We ran DFT-PBEsol on beta-dimagnesium diphosphate [C2/m] ((001) plane strained biaxially by -0.8%) and found that its unit-cell parameter a is 6.396 Å, its b-axis lattice constant is 8.236 Å, its cell length c is 4.536 Å, its density ρ is 3.176 g/cm3, its average nearest-neighbor distance is 1.627 Å and its minimum first-shell coordination distance d_min of P is 1.529 Å. When unstrained Mg2P2O7 (monoclinic, P21/c) is measured, the density is 3.058 g/cm³.
When Pt₃PdGe₄ [Pm] (+1% strain applied along the [010] axis) is calculated with DFT-r2SCAN, the cell volume per atom is 16.4 Å3/atom.
We ran rVV10 on WRe₃O₁₂ [Pmm2] and found that its cell volume per atom is 12.6 Å3/atom.
We ran SevenNet-l3i5 (machine-learned potential) on Ca₂SnPBr₃ [P4/mmm] (+0.75% strain applied along the [100] axis) and found that its strain energy is 0.340 meV per atom and its applied uniaxial stress (σ > 0 for tension) is 0.485 GPa.
When CuAsF₄ [R-3m] is calculated with TPSS, the formation energy is -1.41 eV per atom.
When FeSi-type osmium monosilicide is calculated with PET-OMAD-S (machine-learned potential), the formation energy is -0.40 eV per atom. Measurements on OsSi (P213) find a formation enthalpy of -65.2 kJ/mol (298 K).
We ran DFT-PBE on Ta₅NbV₂C₈ [P2/m] (+1.5% strain applied along the [100] axis) and found that its theoretical VBM–CBM gap is 0.00 eV.
We ran DFT-r2SCAN on VCr₃B₃C [Amm2] ((001) plane strained biaxially by +1.6%) and found that its D(E) averaged from about 0.2 eV below to about 0.2 eV above EF is 0.625 states/eV per atom.
We ran DFT-PBEsol on Ga3Ni3P4Cl4 [Imm2] (on the lattice of Fe3Ni3P4Cl4) (remark: doubtful) and found that its D(E) averaged from about 0.4 eV below to about 0.4 eV above EF is 0.284 states/eV per atom.
We ran DFT-PBEsol on HfZr₃O₈ [Pmm2] ((100) plane strained biaxially by +2%) and found that its distance from zirconium to the furthest atom in its first coordination sphere is 2.091 Å and its ε⊥ (normal to the (100) plane) is -1.509 %.
We ran PBEsol+D3(BJ) on an isolated sheet of stannic sulfide (in-plane εxx = εyy = +4.5%) and found that its effective mass of electrons is 0.38 mₑ.
When SrFeNC2 [P4/mmm] (on the lattice of SrFeNO2) is calculated with DFT-PBE, the net magnetic moment μ is 0.44 μ_B/atom.
When Li2AgNbO4 [P-6m2] is calculated with AM05, the D(E) averaged from about 0.2 eV below to about 0.2 eV above EF is 0.186 states/eV per atom.
We ran HSE06@PBE on GaAl₅As₆ [Cm] and found that its theoretical VBM–CBM gap is 2.06 eV.
We ran DFT (LDA) on a sheet of Mg2Cd2I5Cl3 (+2% biaxial strain in its plane) and found that its valence band maximum below the vacuum level is 6.31 eV.
We ran DFT-PBE on Fe₄Ta₂O₉ [P-3c1] ((0001) plane strained biaxially by +0.75%) and found that its theoretical VBM–CBM gap is 0.00 eV.
We ran revPBE on KLaHf₂O₆ [Amm2] and found that its theoretical min. direct gap is 3.769 eV.
When Co3Ag3Sn2 [Pmm2] (-2% biaxial strain in the (100) plane) is calculated with DFT-PBE, the unit-cell parameter a is 4.564 Å, the b-axis lattice constant is 5.644 Å, the cell length c is 5.004 Å, the density ρ is 9.505 g/cm3, the average nearest-neighbor distance is 2.655 Å and the minimum first-shell coordination distance d_min of Sn is 2.659 Å.
We ran PET-OMat-S (machine-learned potential) on Co2NI [P3m1] (remark: without LO-TO splitting) and found that its highest-frequency Γ mode without LO–TO splitting is 641 cm-1.
We ran DFT-PBEsol on IrAl₂ [I4/mmm] and found that its cell volume per atom is 14.1 Å3/atom.
We ran DFT-PBEsol on Fe₅Pt₃Ni₂ [P4/mmm] and found that its D(E) averaged from about 0.2 eV below to about 0.2 eV above EF is 0.742 states/eV per atom, its DOS spin polarization near EF is -47.83 % and its maximum site-projected spin moment is 2.784 μ_B.
When tetragonal platinous sulfide ([110]–[001] shear strain: +5.4%) is calculated with DFT-PBEsol, the strain energy is 4.744 meV per atom and the shear stress component is 1.554 GPa.
When Hf3SiO8 [Immm] (Imm2 order) is calculated with DFT-PBE, the cell volume per atom is 11.6 Å3/atom.
We ran PW91 on Lu₄Se₃S [Pm-3m] and found that its formation energy is -1.60 eV per atom.
When Zr₄Co₄Sb₃As [P-43m] is calculated with PET-OMat-S (machine-learned potential), the compression modulus is 134 GPa.
We ran DFT-r2SCAN on MoCo₂Al [P4/mmm] and found that its D(E) averaged from about 0.2 eV below to about 0.2 eV above EF is 0.411 states/eV per atom and its mean Fermi velocity ⟨vF⟩ is 4.491 10⁵ m/s.
We ran DFT-PBEsol on HfZr₂SiO₈ [Cm] and found that its cell volume per atom is 12.7 Å3/atom.
When Co [Fd-3m] is calculated with DFT (LDA) (remark: without LO-TO splitting), the highest-frequency Γ mode without LO–TO splitting is 496 cm-1.
We ran DFT-PBE on TiW [P4/mmm] and found that its cell volume per atom is 16.4 Å3/atom.
When Cs₃CoBr₅ [I4/mcm] ((001) plane strained biaxially by -1%) is calculated with DFT-PBE, the unit-cell parameter a is 9.794 Å, the cell length c is 15.45 Å, the density ρ is 3.842 g/cm3, the average nearest-neighbor distance is 2.981 Å, the minimum first-shell coordination distance d_min of Co is 2.400 Å and the distance from cobalt to the furthest atom in its first coordination sphere is 2.400 Å. Measurements on unstrained Cs3CoBr5 (tetragonal, I4/mcm) find a = 9.62, c = 15.16 Å.
When β-GaSe [P63/mmc] (at 0.5 GPa) is calculated with PET-OMAD-S+D3(BJ) (machine-learned potential), the cell volume per atom is 22.6 Å3/atom. As measured, GaSe (P63/mmc) at ambient pressure has a volume of 24.13 Å³/atom (diffraction).
When YCo12B6 [R-3m] is calculated with DFT-PBE, the net magnetic moment μ is 0.37 μ_B/atom. As measured, it has a saturation moment per atom of 0.289 μB (SrNi12B6 type, 77 K).